rev-vdW-DF2 gives Fe₂AsI (#160) (at a pressure of 3 GPa) a unit cell dimension a of 3.613 Å, a lattice parameter c of 20.05 Å, a D_calc of 6.894 g/cm³, a mean NN distance of 2.375 Å, a minimum first-shell distance around As of 2.309 Å and a longest As–neighbour distance in the first coordination sphere of 2.408 Å.
r2SCAN predicts that L12 Pd₃Ti (#221) (-3.6% [111] uniaxial strain) has a unit cell dimension a of 3.879 Å, a D_calc of 10.46 g/cm³, a mean NN distance of 2.700 Å, a minimum first-shell distance around Ti of 2.700 Å, a longest Ti–neighbour distance in the first coordination sphere of 2.785 Å and an average strain perpendicular to the loading direction of 1.040 %. Experimentally, unstrained Pd3Ti (Pm-3m) has a = 3.82 Å (diffraction).